Ti2NbMn3 (P4/mmm, no. 123) was studied in DFT-PBEsol, where its energy of formation equals -0.3 eV/atom.

BaMg2Cu3 (P4/mmm, no. 123) was studied in DFT-r2SCAN, where its volume equals 19 Å³/atom.

Within SCAN+rVV10, Tm2O2Te (P-3m1) is found to have a net moment of 0.7 μB/atom.

C10H8ClN3 (P-1) was studied in SevenNet-l3i5+D3(BJ) (machine-learned potential), where its volume equals 10 Å³/atom. As measured, it has a volume of 10.36 Å³/atom (100 K, diffraction).

Fe3Co3Pd4 (P3m1) was studied in DFT-r2SCAN, where its density of states within about 0.2 eV of the Fermi level equals 0.826 states/eV per atom, its spin polarisation near the Fermi level equals -59.44 % and its largest spin moment on one atom equals 3.131 μB.

Sc4CSeS2 (P-1, no. 2) ((001) plane strained biaxially by +2.4%) was studied in DFT-HSE06, where its volume equals 18 Å³/atom.

PtFe6Ni7 (P4/mmm) was studied in HLE17, where its density of states within about 0.4 eV of the Fermi level equals 0.756 states/eV per atom, its spin polarisation near the Fermi level equals -67.28 % and its largest spin moment on one atom equals 2.889 μB.

CaTl2Bi2 (Cmcm, no. 63) was studied in DFT-HSE06, where its volume equals 31 Å³/atom.

Hf3CrN4 (R-3m, no. 166) was studied in DFT-PBEsol, where its energy of formation equals -1.6 eV/atom.

V6Ga2C (I4/mmm, no. 139) ((100) plane strained biaxially by -0.75%) was studied in DFT-PBEsol, where its volume equals 13 Å³/atom.

Within DFT-HSE06, chalcopyrite CdSnAs2 (I-42d) (-1% uniaxial strain along [100]) is found to have a theoretical band gap of 0.3 eV. In experiments on unstrained CdSnAs2 (chalcopyrite, I-42d), the band gap is 0.26 eV (0 K).

C23H11F5O2S2 (P-1) was studied in rVV10, where its volume equals 11 Å³/atom. In experiments on it, the volume is 11.21 Å³/atom (293 K, diffraction).

VTe2 (P63mc) (at 1 GPa) was studied in r²SCAN+rVV10, where its density of states within about 0.2 eV of the Fermi level equals 0.699 states/eV per atom and its spin polarisation near the Fermi level equals 74.90 %.

NiAg2In3 (P3m1, no. 156) was studied in SevenNet-l3i5 (machine-learned potential), where its energy of formation equals 0.1 eV/atom.

C4H4N6S2 (C2/c, no. 15) (P = 8 GPa) was studied in r²SCAN+D3(BJ) (remark: doubtful: two programs disagree under rVV10), where its mean electron mass equals 2.84 m_e.

KLiMoO4 (I-4, no. 82) was studied in DFT-HSE06, where its volume equals 19 Å³/atom.